First-principles data

Crystal	Space group	Case	Functional	Remark	Result	experimental value
Sc2CoPt3Ag2	Fmmm, orthorhombic	-	LDA	-	density of electronic states g(E) within roughly 0.4 eV on either side of the Fermi level 0.583 states/eV per atom; spin polarization near the Fermi level -56.54 %; largest atomic spin magnetic moment 0.712 μ_B	-
RbScSbH	P3m1, trigonal	-	SevenNet-0+D3(BJ) (machine-learned potential)	-	elastic modulus C44 11.05 GPa; Poisson's ratio ν_H in the Hill approximation 0.351; polycrystalline longitudinal sound velocity 2.994 km/s; transverse sound velocity v_t of the polycrystalline aggregate 1.433 km/s; Debye temperature (elastic) 154.8 K	-
Ag2ZnSiSSe3	Cm	-0.8% biaxial strain in the (100) plane	r2SCAN	-	energy relative to the unstrained structure 0.890 meV/atom; mean in-plane stress (negative in compression) -0.761 GPa	-
MoZnAl2	I-4m2	-	WC	doubtful: the average over energy may be far from the value at the Fermi level itself, and can even change the other way	density of electronic states g(E) within roughly 0.2 eV on either side of the Fermi level 0.140 states/eV per atom	-
Y2ZrC2N	C2/m, monoclinic	-	PBEsol	-	average volume per atom 14.2 Å³/atom	-
In4NAs3	Pmm2, orthorhombic	-	PBEsol	-	density of electronic states g(E) within roughly 0.4 eV on either side of the Fermi level 0.075 states/eV per atom	-
Mg5SSe4	R3m	-	r2SCAN+D3(BJ)-ATM+SOC	-	hole effective mass m_h* harmonically averaged over directions 0.686 m_e	-
Hf2CuSn	P4/mmm, tetragonal	-	LAK	-	density of electronic states g(E) within roughly 0.2 eV on either side of the Fermi level 0.735 states/eV per atom; average Fermi velocity 3.997 10⁵ m/s	-
ordered Cd0.75Zn0.25Pt	I4/mmm, tetragonal	-	optB88-vdW	-	density of electronic states g(E) within roughly 0.2 eV on either side of the Fermi level 0.253 states/eV per atom	-
La2HfZn3In6	C2/m	-	r2SCAN	-	mean Hf–neighbor distance (12 nearest neighbors) 3.122 Å; mean La–neighbor distance (12 nearest neighbors) 3.255 Å	-
AlAsO4	I-4, tetragonal	-	HSE06@PBE	-	calculated E_gap 6.55 eV	-
Ag8CuNi	Cmmm	-	HSE06	-	average volume per atom 16.4 Å³/atom	-
alpha-BiFeO3	-	biaxially strained by +1% in the (10-10) plane	HSE06	-	calculated minimum direct band gap 3.621 eV; largest atomic spin magnetic moment 4.062 μ_B; energy relative to the unstrained structure 0.856 meV/atom; mean in-plane stress (negative in compression) 1.086 GPa	BiFeO3 (R3c): ordered moment = 3.9 μB (for Fe, give or take 0.2, including the spin that spreads onto neighbouring oxygen, at 5 K, by inelastic neutron scattering, on a single crystal)
Na2HfBr6	C2/m	-	r2SCAN	-	average volume per atom 31.4 Å³/atom	-
NaLiCdO2	P3m1, trigonal	-	PBEsol	-	heat of formation -1.37 eV/atom	-
C3Si5	R3m, rhombohedral	-	optB88-vdW	-	density of electronic states g(E) within roughly 0.2 eV on either side of the Fermi level 0.154 states/eV per atom	-
PdGa2S4	C2/m, monoclinic	-	rVV10	-	incompressibility 44 GPa	-
TiAg2Ga	P6_3/mmc, hexagonal	-	r2SCAN+SOC	-	heat of formation 0.07 eV/atom	-
NaNCO	R3m	at 2.5 GPa	PBEsol	without LO-TO splitting	top zone-centre optical mode 2298 cm-1	-
Ti2Pt2GeSi	R3m, rhombohedral	-	HSE06	-	heat of formation -1.08 eV/atom	-
Ag2HgZrTe4	I-42m	-	r2SCAN50	-	calculated E_gap 2.97 eV	-
Ta2WSiC4	P3m1, trigonal	biaxially strained by +1.6% in the (0001) plane	HSE06	-	density of electronic states g(E) within roughly 0.2 eV on either side of the Fermi level 0.391 states/eV per atom; energy relative to the unstrained structure 6.680 meV/atom; mean in-plane stress (negative in compression) 5.181 GPa	-
Mg3BeN2O	P4/mmm, tetragonal	-	GW (G0W0@HSE06)	-	calculated minimum direct band gap 3.425 eV	-
Mg2Zn2SnPbO8	C2/m	-	r2SCAN	-	average volume per atom 11.8 Å³/atom	-
AlRhF6	R-3, rhombohedral	-	PBEsol	-	ε_s 5.2	-
KScTe2	P63/mmc	-	MACE-MPA-0 (machine-learned potential)	-	shear modulus (VRH average) 17.22 GPa; polycrystalline Young's modulus (Hill) 43.06 GPa; elastic modulus C11 54.40 GPa; elastic modulus C12 16.80 GPa; elastic modulus C13 15.90 GPa; elastic modulus C33 52.75 GPa	-
K2AuCuTe2	P-6m2, hexagonal	-	MACE-MPA-0 (machine-learned potential)	without LO-TO splitting	top zone-centre optical mode 157 cm-1	-
Nb2VMo	Fm-3m	-	BLYP	-	density of electronic states g(E) within roughly 0.2 eV on either side of the Fermi level 1.364 states/eV per atom; average Fermi velocity 4.589 10⁵ m/s; shear modulus (VRH average) 32.68 GPa; polycrystalline Young's modulus (Hill) 92.44 GPa; elastic modulus C11 275.1 GPa; elastic modulus C12 131.9 GPa	-
In2Al5P3As4	R3m	-	LDA	-	average volume per atom 22.7 Å³/atom	-
MgPb2SnSe4	C2/m, monoclinic	under an applied pressure of 2 GPa	M06-HF	-	calculated minimum direct band gap 4.699 eV	-
Ti4AlN2S	P-6m2	-	MACE-MPA-0 (machine-learned potential)	-	frequency of the lowest Γ-point optical mode (negative values denote imaginary frequencies) 112.5 cm-1	-
PbTiAlSnO6	Pm, monoclinic	-	r2SCAN	doubtful: the cell and its end members may not have kept one structure	mixing enthalpy with respect to Amm2 PbTi2SnO6 and Amm2 PbAl2SnO6 73.65 meV/atom	-